Computed values

VMo<sub>2</sub>CrN<sub>4</sub> in P-6m2, no. 187; DFT (PBE) (remark: doubtful: it includes the strain energy of another functional's geometry); E<sub>form</sub>: -0.81 eV atom⁻¹
YSi<sub>2</sub>TaO<sub>8</sub> in I-4m2, no. 119; DFT (PBE); E<sub>form</sub>: -2.96 eV atom⁻¹
CrMnTe<sub>2</sub> in R3m, no. 160; DFT (PBE); cell volume per atom: 31.4 Å3/atom
γ-Si<sub>3</sub>N<sub>4</sub>; PBE+D3(BJ); cell volume per atom: 8.3 Å3/atom [experiment: Si3N4 (P63/m): volume 10.39 Å³/atom (200 K, diffraction)]
Cd<sub>3</sub>SSe<sub>2</sub> in I-4m2, no. 119; DFT (PBEsol); E<sub>form</sub>: -0.57 eV atom⁻¹
GaAlNSb in R3m, no. 160; PBE+D3(BJ) (remark: doubtful: the k-mesh, or the interpolation on it, may be too coarse); near-Fermi-level density of states (DOS, window half-width ≈ 0.2 eV): 0.227 states/eV per atom; Fermi velocity averaged over the Fermi surface: 9.673 10⁵ m/s
K<sub>5</sub>LiSe<sub>3</sub> in P-62m, no. 189; PBE+D3(BJ) (remark: doubtful: it includes the strain energy of another functional's geometry); E<sub>form</sub>: -1.02 eV atom⁻¹
CdGa2PbO6 in P-3m1; PBE+D3(BJ); near-Fermi-level density of states (DOS, window half-width ≈ 0.2 eV): 0.313 states/eV per atom
marcasite-type RuP<sub>2</sub> in Pnnm, no. 58; GW (G₀W₀@PBE); calculated E<sub>g</sub>^dir: 1.431 eV
FeNi<sub>2</sub>Te<sub>4</sub> in Fd-3m, no. 227; MACE-MPA-0 (machine-learned potential) (remark: without LO-TO splitting); top zone-centre optical mode: 246 cm-1
CsRbH<sub>2</sub> in R-3m, no. 166; DFT (PBE); calculated density: 3.007 g/cm^3; mean nearest-neighbour (NN) spacing: 3.094 Å; lattice parameter a: 4.407 Å; unit-cell parameter c: 21.71 Å; ⟨d⟩ from the H site to its 6 NNs: 3.123 Å
GeSi<sub>2</sub>N<sub>4</sub> in R3m, no. 160; DFT (PBE); calculated E<sub>g</sub>^dir: 2.592 eV
SiC in R-3m; PET-OMat-S (machine-learned potential); isotropic shear modulus μ (Hill approximation): 191.9 GPa; modulus of elasticity (Hill average): 420.4 GPa; C11: 495.1 GPa; C12: 98.72 GPa; C13: -80.68 GPa; C33: 694.7 GPa [experiment: SiC (alpha, P63mc): shear modulus 192 GPa (293 K); SiC (phase not stated): Young's modulus 400 GPa (fiber)]
RuCoAl<sub>2</sub> in Fm-3m, no. 225; DFT (PBEsol); Fermi velocity averaged over the Fermi surface: 4.496 10⁵ m/s
KLaZrNbO6 in F-43m, at 10 GPa; DFT (PBEsol); near-Fermi-level density of states (DOS, window half-width ≈ 0.2 eV): 0.224 states/eV per atom
spinel MnIn<sub>2</sub>O<sub>4</sub>, +1.5% biaxial strain in the (001) plane; AM05+U; largest atomic spin magnetic moment: 4.596 μB
Co<sub>3</sub>Sn<sub>2</sub>S<sub>2</sub> in R-3m, no. 166, spins alternating (0001) planes; DFT (PBEsol); cell volume per atom: 15.0 Å3/atom [experiment: Co3Sn2S2 (R-3m): volume 15.54 Å³/atom (diffraction)]
cristobalite-type GeO<sub>2</sub> in P4<sub>1</sub>2<sub>1</sub>2, no. 92; DFT (PBE); lattice parameter a: 5.094 Å; unit-cell parameter c: 7.302 Å; calculated density: 3.668 g/cm^3; minimum distance from Ge to any other atom: 1.765 Å [experiment: a = 4.99, c = 7.06 Å (α-cristobalite type); GeO2 (α): density 6.239 g/cm³]
rock salt ZrN, at 8 GPa; CHGNet 0.3.0 (machine-learned potential); cell volume per atom: 11.8 Å3/atom [experiment: ZrN (Fm-3m) at ambient pressure: volume 11.99 Å³/atom (diffraction)]
ScGaO<sub>3</sub> in P6<sub>3</sub>cm, no. 185; SevenNet-l3i5 (machine-learned potential); cell volume per atom: 11.2 Å3/atom
Co<sub>5</sub>Cu<sub>3</sub> in P-6m2, no. 187, +2.4% biaxial strain in the (0001) plane, other dimensions held; DFT (PBE) (remark: doubtful); E<sub>strain</sub>: 14.82 meV/atom
Pt<sub>8</sub>In<sub>2</sub>Bi in P4/mmm, no. 123; DFT (PBE); calculated E<sub>g</sub>: 0.00 eV
AgCrS2 in P-3m1, on the lattice of NaCrS2; DFT (PBEsol); C11: 118.3 GPa; C12: 46.81 GPa; C13: 49.43 GPa; C33: 93.23 GPa; C44: -9.09 GPa; largest atomic spin magnetic moment: 2.880 μB [experiment: AgCrS2 (R3m): ordered moment 2.66 μB (for Cr, at 1.5 K, by neutron diffraction, on a powder)]
HfZrTiSe<sub>6</sub>, free-standing 2D crystal; vdW-DF-cx; EA: 5.39 eV
CdZnSe<sub>2</sub> in P-4m2, no. 115; r2SCAN meta-GGA (remark: without LO-TO splitting); top zone-centre optical mode: 196 cm-1
15R-ZnS; DFT-LDA; energy difference ΔE with respect to the P63mc phase: 0.42 meV/atom
MgCdCo<sub>4</sub>O<sub>6</sub> in P3m1, no. 156, +0.75% biaxial strain in the (0001) plane; PET-OMat-S (machine-learned potential); cell volume per atom: 13.1 Å3/atom
tetragonal Mn<sub>2</sub>Sb; DFT-LDA; near-Fermi-level density of states (DOS, window half-width ≈ 0.4 eV): 0.954 states/eV per atom; largest atomic spin magnetic moment: 3.066 μB [experiment: ordered moment 2.13 μB (Cu2Sb type, for Mn, M(I) site)]
SnO<sub>2</sub> in P3<sub>2</sub>21, no. 154; mBJ; calculated E<sub>g</sub>^dir: 3.638 eV [experiment: SnO2 (P42/mnm): band gap 3.6 eV (300 K, optical)]
GaAlAsSb in P3m1, -0.8% uniaxial strain along [0001]; DFT (PBE); cell volume per atom: 26.5 Å3/atom
kesterite-type Cu<sub>2</sub>ZnSnSe<sub>4</sub>; DFT (PBE); lattice parameter a: 5.769 Å; unit-cell parameter c: 11.53 Å; calculated density: 5.426 g/cm^3; mean nearest-neighbour (NN) spacing: 2.468 Å; minimum distance from Se to its nearest neighbors: 2.436 Å; d<sub>max</sub> from Se to its first coordination shell: 2.625 Å [experiment: a = 5.688 Å (tetragonal), density 5.67 g/cm³]
GeSi<sub>3</sub>O<sub>8</sub> in C2/m, no. 12, -1% biaxial strain in the (010) plane; HSE06@PBE; calculated E<sub>g</sub>^dir: 6.193 eV